DFT results

PBE+U gives Rb4FeGe2O7 (P-1) a net magnetization of 0.3 μ_B/atom.
SCAN gives Sc2InAlO6 (P-6m2) an average volume per atom of 12 Å3/atom.
GGA-PBE gives LaH3 (Fm-3m) (-0.5% uniaxial strain along [110]) a strain energy Es of 0.031 meV per atom and a uniaxial stress (tension positive) of -0.198 GPa.
mBJ gives tetragonal ZrAl2CaO6 (P4/mmm) (fixed PbAl2ZrO6 cell) a theoretical bandgap energy of 2.5 eV.
GGA-PBEsol predicts that TaVO5 (P21/m) has an average volume per atom of 13 Å3/atom. As measured, TaVO5 (Pnma) has a volume of 16.19 Å³/atom (diffraction).
GGA-PBE gives orthorhombic NiDy3Si2 (Pnma) an a of 11.27 Å, a cell length b of 4.115 Å and a c lattice constant of 11.25 Å.
PET-OMat-S (machine-learned potential) gives rhombohedral Sn5S2Se2Te (R-3m) (remark: without LO-TO splitting) an ω_max(Γ) of 209 1/cm.
LDA predicts that zinc-blende indium(III) phosphide (F-43m) has a ν_VRH of 0.294, a Vickers hardness HV from an empirical formula of 5.120 GPa, a longitudinal wave speed cL in a polycrystal of 4.886 km s⁻¹, a vt (polycrystal) of 2.641 km s⁻¹ and a Debye temperature from elastic constants of 300.5 K. As measured, it has a Poisson's ratio of 0.37 (zincblende, single crystal, 300 K, stress and strain within (111) plane, derived from measured elastic constants, ultrasound velocity), a microindentation hardness of 4.1 GPa, a longitudinal speed of sound of 5.16 km/s, a transverse speed of sound of 3.1 km/s and a Debye temperature of 321 K (zincblende, 300 K).
SevenNet-0 (machine-learned potential) predicts that tetragonal Al2Ga4P3Sb3 (P-4m2) (+2.4% strain along [110], no Poisson relaxation) has a strain energy Es of 3.222 meV per atom and a uniaxial stress (tension positive) of 1.715 GPa.
GGA-PBEsol predicts that hexagonal In3ScC3 (P-6m2) (remark: without LO-TO splitting) has an ω_max(Γ) of 522 1/cm.
LAK predicts that rhombohedral PbSnSi6 (R3m) (fixed SnGeSi6 cell) has a theoretical minimum vertical band gap of 0.372 eV.
GGA-PBE predicts that monoclinic Co8GeSi7 (Pm) has a ρ of 6.482 g/cc, a mean nearest-neighbour distance of 2.289 Å, an a of 5.357 Å, a cell length b of 2.943 Å, a c lattice constant of 12.04 Å and a cell angle beta (conventional cell) of 90.08 degrees.
GGA-PBE gives monoclinic FeMoB8 (C2/m) (ε_[010] = -0.75%, uniaxial) a mean density of states in a window of roughly ±0.2 eV centred on EF of 0.109 states/eV per atom, a strain energy Es of 0.672 meV per atom and a uniaxial stress (tension positive) of -3.429 GPa.
revTPSS gives hexagonal V2Ti3Si3 (P63/mcm) a mean density of states in a window of roughly ±0.4 eV centred on EF of 0.668 states/eV per atom.
GGA-PBEsol predicts that tetragonal Al4AsSb3 (I-42m) (+2.4% (001) biaxial strain, out-of-plane dimension fixed) has a theoretical bandgap energy of 0.8 eV.
GGA-PBEsol predicts that trigonal Al2YN3 (P3m1) has a mean electronic dielectric constant ε∞ of 6.176.